compound  space group  case  method  remark  result  experiment
Co2AgCu  R-3m, #166  ↑↓↑↓ spin order  PBEsol  -  near-Fermi-level density of states (DOS, window half-width ≈ 0.4 eV) 1.563 states/eV per atom; largest single-site spin moment (m_max) 1.202 μB  -
Zr4Au4AlGa3  P-43m  +3% uniaxial strain along [001], other dimensions held  HSE06  -  calculated lowest direct band-gap energy E_dir 0.849 eV; median of the energy distribution of optical transitions 3.010 eV; strain-induced change in total energy 9.941 meV/atom; uniaxial tensile stress (negative in compression) 5.093 GPa  -
Co3Si  Pm-3m, #221  -  PBEsol  -  formation enthalpy -0.33 eV/atom  -
TiNiCo2  P4/mmm, #123  lattice fixed to that of TiRhCo2  LDA  -  net magnetic moment μ 0.43 Bohr magnetons per atom  -
Cd4SnSe5  I-4, #82  -  PBEsol  -  volume per atom 29.9 A^3/atom  -
Ni2Cu3Pt3Al2  Pm, #6  -  EAM (force field)  doubtful: it relaxed to a cell whose proportions differ from the given one's by over 8%  bulk elastic modulus 149 GPa  -
Ta2Ni5Pd5  Pmmm  -3% uniaxial strain along [010], other dimensions held  BEEF-vdW  -  near-Fermi-level density of states (DOS, window half-width ≈ 0.4 eV) 0.769 states/eV per atom; strain-induced change in total energy 10.91 meV/atom; uniaxial tensile stress (negative in compression) -8.384 GPa  -
InTeS  P21/c, #14  -  r²SCAN  -  formation enthalpy -0.49 eV/atom  -
HoFe3Cu2  P6/mmm, #191  -  HSE06  -  calculated band-gap energy 0.00 eV  -
strontium titanium trioxide (SrTiO3)  Amm2, #38  lattice fixed to that of BaTiO3  AM05  -  harmonic average of the effective mass of holes over crystal directions 1.311 m_e  -
Cd3ZnSe3Te  Pmm2, #25  -  HSE06  -  calculated lowest direct band-gap energy E_dir 1.461 eV  -
In3Al5As3Sb5  R3m, #160  -  PET-OMat-S (machine-learned potential)  without LO-TO splitting  highest optical phonon frequency at Γ 345 cm-1  -
MnCo2B4  Immm, #71  -  r²SCAN+rVV10  -  calculated band-gap energy 0.00 eV  -
CsFe2Sb2  I4/mmm, #139  -  PBEsol  -  elastic tensor component C44 27.57 GPa; largest single-site spin moment (m_max) 2.018 μB  -
rock-salt mercury(II) sulfide  Fm-3m, #225  -  RPA@r²SCAN  doubtful: it includes the strain energy of another functional's geometry  formation enthalpy -0.11 eV/atom  HgS (α (cinnabar), P3121): formation enthalpy = -58.2 kJ/mol, or -0.302 eV/atom (298 K)
YZrTiNi9  R3m, #160  (0001) in-plane biaxial strain of -1%  HSE06  -  near-Fermi-level density of states (DOS, window half-width ≈ 0.4 eV) 0.623 states/eV per atom; strain-induced change in total energy 2.591 meV/atom; half-trace of the in-plane stress tensor (compression negative) -3.358 GPa  -
WSi2  Pnma  -  HSE06  -  volume per atom 14.0 A^3/atom  WSi2 (I4/mmm): volume = 13.48 Å³/atom (diffraction)
Cs4RbAuO2Te  P4/mmm, #123  -  rSCAN  doubtful  CBM effective mass 0.91 m_e  -
SrIr2SiGe  I4mm, #107  -  TM  -  volume per atom 17.9 A^3/atom  -
Sc6Sn2As  P-62m  -  HSEsol  -  volume per atom 21.6 A^3/atom  -
Hf3Zr3Ru4Ir2  P4/mmm, #123  -  PBEsol  -  near-Fermi-level density of states (DOS, window half-width ≈ 0.4 eV) 0.584 states/eV per atom  -
C3H9In  P42/n, #86  -  DD-r²SCANH+SOC  -  calculated lowest direct band-gap energy E_dir 6.261 eV  -
Pd2NiSn4  R-3m, #166  uniaxial strain ∥ [1-100]: +3%  PET-OMat-S (machine-learned potential)  -  strain-induced change in total energy 2.530 meV/atom; uniaxial tensile stress (negative in compression) 1.291 GPa  -
CClN  Pmmn, #59  -  r²SCAN  doubtful  harmonic average of the effective mass of holes over crystal directions 4.519 m_e  -